Simulation summary

SnS (tin monosulfide) in P$\bar{6}$m2 | DFT (LDA) (remark: without LO-TO splitting) | ω$_{max}$(Γ): 145 cm-1
CsCu$_{2}$Br$_{3}$ in Cmcm | HSEsol | theoretical energy gap: 2.96 eV; vs expt.: optical gap 3.89 eV (powder, photoluminescence excitation peak at room temperature)
ordered InP$_{0.75}$As$_{0.25}$ in I$\bar{4}$2m | DFT (LDA) | hole eff. mass (directional harmonic avg.): 0.075 m_e | shear modulus (VRH average): 32.56 GPa | Young's modulus (Voigt–Reuss–Hill average): 84.23 GPa | single-crystal elastic constant C11: 96.53 GPa | single-crystal elastic constant C12: 53.80 GPa
NbMoS$_{3}$Se in P3m1 | PBE+D3(BJ) | formation energy per atom: -0.99 eV atom⁻¹
TiPtNi$_{2}$Si$_{4}$ in Pm | TPSS | theoretical energy gap: 0.00 eV
Ti2NbVO8 in Pmmm, +2% biaxial strain in the (100) plane, other dimensions held | DFT-PBEsol | net magnetic moment μ: 0.13 μ_B/atom
PbGe$_{3}$S$_{4}$ in Pm | DFT-r2SCAN (remark: doubtful: it includes the strain energy of another functional's geometry) | formation energy per atom: -0.35 eV atom⁻¹
NiCoO$_{2}$ in R$\bar{3}$m, on the lattice of PtCoO2 | DFT (LDA) (remark: doubtful) | N(E) within ~0.2 eV of E$_{F}$: 0.708 states/eV per atom
MnB$_{2}$ (manganese diboride) in P6/mmm | DFT-PBEsol | N(E) within ~0.4 eV of E$_{F}$: 0.270 states/eV per atom | maximum local spin moment: 2.172 μB; vs expt.: ordered moment 2.6 μB (for Mn, 77 K)
ScVBr$_{6}$ in P$\bar{3}$1m, on the lattice of ScVCl6 | vdW-DF-cx | net magnetic moment μ: 0.25 μ_B/atom
BiScO3 in Pm-3m, at 5 GPa | HSEsol | theoretical minimum direct band gap: 2.217 eV
AlVO$_{4}$ (aluminum vanadate) in I4$_{1}$/a | MS2 | theoretical minimum direct band gap: 2.262 eV
NiPtAsI in P3m1, at 8 GPa | DFT-PBE | mean atomic volume: 18.3 Å^3/atom
Li$_{2}$FeCoO$_{4}$ in P2/m | AM05 (remark: doubtful: it includes the strain energy of another functional's geometry) | ΔE (vs. C2/m phase): 7.58 meV per atom
CsLuF4 in R-3m, on the lattice of RbLuF4 | DFT-PBEsol | single-crystal elastic constant C44: 36.82 GPa | Poisson's ratio (Voigt–Reuss–Hill average): 0.354 | longitudinal sound velocity v$_{l}$ (polycrystalline): 4.292 km/s | polycrystalline transverse sound velocity: 2.042 km/s | elastic-constant Debye temperature T$_{D}$: 272.2 K
CrBi$_{2}$S$_{2}$Te$_{2}$, two-dimensional crystal | PW91 | N(E) within ~0.2 eV of E$_{F}$: 0.566 states/eV per atom | degree of spin polarisation around E$_{F}$: 100 % | maximum local spin moment: 3.977 μB
ordered Ba$_{0.5}$Sr$_{0.5}$GaAs in Pm | DFT-PBEsol | mean bond length between the Ga site and its 3 nearest neighbours: 2.653 angstrom
Sr$_{3}$HfTi$_{2}$O$_{9}$ in P4/mmm, +2.4% uniaxial strain along [001] | DFT-r2SCAN | mean transverse strain ε$_{trans}$: -0.486 %
Cs2LiSbI6 in Fm-3m, ε_biax = +1.5% in the (001) plane | SevenNet-0 (machine-learned potential) (remark: without LO-TO splitting) | ω$_{max}$(Γ): 178 cm-1
ordered Sc$_{0.5}$Al$_{0.5}$N in P3m1 | DFT (LDA) | density ρ: 3.485 g cm⁻³ | average nearest-neighbour interatomic distance: 1.923 angstrom | cell parameter a: 3.305 angstrom | c: 5.034 angstrom | mean bond length between the Sc site and its 4 nearest neighbours: 2.029 angstrom
LaLuTaNbO$_{8}$ in P2, +2% biaxial strain in the (010) plane | PBE0@PBE | theoretical minimum direct band gap: 6.444 eV
Fe$_{3}$CoPt$_{3}$Ni$_{5}$ in Pmm2 | PET-OMat-S (machine-learned potential) | bulk modulus B: 146 GPa
InBGaAl$_{2}$P$_{5}$ in R3m | DFT-PBEsol (remark: without LO-TO splitting) | ω$_{max}$(Γ): 705 cm-1
CdPd in Pm$\bar{3}$m | DFT (LDA) | formation energy per atom: -0.42 eV atom⁻¹
Ta$_{3}$Al$_{5}$ in Pmmm, +2.4% biaxial strain in the (010) plane | DFT-r2SCAN | theoretical energy gap: 0.00 eV
ordered K$_{0.5}$Rb$_{0.5}$BiF$_{4}$ in P2/m | DFT-PBEsol | static dielectric constant κ: 36.4
rock-salt magnesium telluride, started as P3121 | PBE+D3 | bulk modulus B: 50 GPa
wurtzite boron nitride, +1% biaxial strain in the (0001) plane | PET-MAD-S 1.6 (machine-learned potential) | total energy per atom referenced to zero strain: 3.614 meV per atom | half-trace of the in-plane stress tensor (compression negative): 9.756 GPa
Ti$_{2}$MoGeSi$_{5}$ in Cm | DFT-PBEsol | density ρ: 5.342 g cm⁻³ | average nearest-neighbour interatomic distance: 2.618 angstrom | cell parameter a: 8.738 angstrom | lattice parameter b: 3.145 angstrom | c: 9.865 angstrom | angle β between the conventional lattice vectors a and c: 111.8 °
CrMoN$_{2}$ in P3m1, -1% biaxial strain in the (0001) plane | DFT-PBEsol | N(E) within ~0.2 eV of E$_{F}$: 0.527 states/eV per atom | total energy per atom referenced to zero strain: 4.406 meV per atom | half-trace of the in-plane stress tensor (compression negative): -7.837 GPa
In$_{2}$AlN$_{3}$ in Cmc2$_{1}$, at 5 GPa | SevenNet-0 (machine-learned potential) | mean atomic volume: 13.6 Å^3/atom
ordered Ga$_{0.5}$Al$_{0.5}$P in R3m | DFT-r2SCAN | hole eff. mass (directional harmonic avg.): 0.282 m_e | shear modulus (VRH average): 55.22 GPa | Young's modulus (Voigt–Reuss–Hill average): 137.5 GPa | single-crystal elastic constant C11: 173.0 GPa | single-crystal elastic constant C12: 53.24 GPa